orthorhombic In$_3$P$_2$As (space group No. 44) / PBE+D4 / polycrystalline shear modulus in the Voigt-Reuss-Hill approximation: 29.12 GPa / polycrystalline Young's modulus (Hill): 75.42 GPa / Poisson's ratio ν$_H$ in the Hill approximation: 0.295 / estimated Vickers hardness (empirical correlation): 4.397 GPa / polycrystalline longitudinal sound velocity: 4.484 km/s
PbSnS2 (space group Pmm2) / LAK (remark: doubtful: the gap is so narrow that the bands may be crossed or inverted) / calculated energy band gap: 0.1 eV [experiment: PbSnS2 (Pnma): optical gap = 1.05 eV]
paraelectric LiNbO$_3$ (space group No. 167) / DFT (PBE) (remark: doubtful: it includes the strain energy of another functional's geometry) / formation energy from the elements: -2.5 eV/atom [experiment: LiNbO3 (hexagonal, R3c): formation enthalpy = -1365.2 kJ/mol, or -2.8299 eV/atom (298 K)]
WPtSe4, sheet / DFT (PBE) / work function: 4.9 eV
orthorhombic LiZrNbAg (space group No. 25), +2% (100) biaxial strain / DFT (PBE) / DOS within ~0.2 eV of E$_F$: 1.008 states/eV per atom / average in-plane stress (tensile positive): 2.661 GPa
cubic WS$_3$ (space group No. 221) / DFT (PBEsol) (remark: doubtful: it includes the strain energy of another functional's geometry) / relative total energy (P6/mmm phase taken as zero): 35.83 meV atom⁻¹
cubic ZrPd (space group No. 221), cell parameters taken from TiPd / DFT (PBEsol) / DOS within ~0.2 eV of E$_F$: 1.026 states/eV per atom / average Fermi velocity: 5.727 10⁵ m/s
tetragonal CuMnO$_2$ (space group No. 123) / CHGNet 0.3.0 (machine-learned potential) / bulk modulus: 135 GPa [experiment: CuMnO2 (monoclinic distorted delafossite, C2/m): bulk modulus = 116 GPa (powder, synchrotron XRD in diamond anvil cell)]
AgP2BiSe6, sheet, +3% biaxial strain in its plane / PET-MAD-S 1.6 (machine-learned potential) / strain energy: 10.97 meV atom⁻¹ / mean normal membrane stress (tension positive): 1.443 N/m
tetragonal ordered SrHf$_{0.5}$Ti$_{0.5}$O$_3$ (space group No. 123) / SevenNet-0 (machine-learned potential) / formation energy from the elements: -3.3 eV/atom
zinc-blende CdSe (space group F-43m) / DFT-LDA / bulk modulus: 59 GPa [experiment: CdSe (wurtzite, P63mc): bulk modulus = 53 GPa]
Re2 S3 Se1, ultrathin sheet / MS2 / DOS within ~0.2 eV of E$_F$: 0.283 states/eV per atom
GeSiO3 (space group Amm2) / r2SCAN meta-GGA / atomic volume: 11 A^3/atom
orthorhombic NbTi$_3$O$_8$ (space group No. 25), +2.25% shear deformation between [010] and [100] / DFT (PBEsol) / strain energy: 0.583 meV atom⁻¹ / shear stress τ: 0.475 GPa
trigonal NbMoS$_3$Se (space group No. 156), at 6 GPa / PBE+D3(BJ) / atomic volume: 17 A^3/atom
cubic GaP (space group No. 216), cell parameters taken from GaAs / RPBE+D3 (remark: without LO-TO splitting) / ω$_{max}$(Γ): 297 cm-1 [experiment: unstrained GaP (zinc blende, F-43m): highest zone-centre phonon = 367.3 cm⁻¹ (300 K, Raman scattering)]
cubic Li$_2$AgSn (space group No. 216) / DFT (PBE) / formation energy from the elements: -0.4 eV/atom
rhombohedral Mg$_2$ZrSiO$_6$ (space group No. 146) / PBEsol0 / calculated smallest valence-to-conduction band gap at the same k-point: 7.077 eV
trigonal InGaAlAs$_3$ (space group No. 156) / GW (G₀W₀@PBE) / calculated smallest valence-to-conduction band gap at the same k-point: 0.632 eV
hexagonal Cr$_5$CuGe$_3$ (space group No. 193) / DFT (PBE) / atomic volume: 13 A^3/atom
trigonal Ge$_2$As$_2$Te$_5$ (space group No. 164), +0.5% uniaxial strain parallel to [11$\bar{2}$0] / rev-vdW-DF2 / mean ε$_{trans}$: -0.155 %
Sn3Pb3Si2 (space group Pmm2) / r2SCAN meta-GGA / DOS within ~0.2 eV of E$_F$: 0.161 states/eV per atom
tetragonal CsPbBr$_2$I (space group No. 123), P4/mmm configuration / PET-OMat-S (machine-learned potential) / atomic volume: 46 A^3/atom
WSe$_2$, 2D form, ε$_{biax}$ = +1% in plane / DFT (PBEsol) / mean nearest-neighbor separation: 2.531 angstrom / height difference Δz between the highest and lowest atoms: 3.325 angstrom / shortest W–X distance (X in the first shell): 2.531 angstrom / maximum first-shell W–neighbour separation r$_{max}$: 2.531 angstrom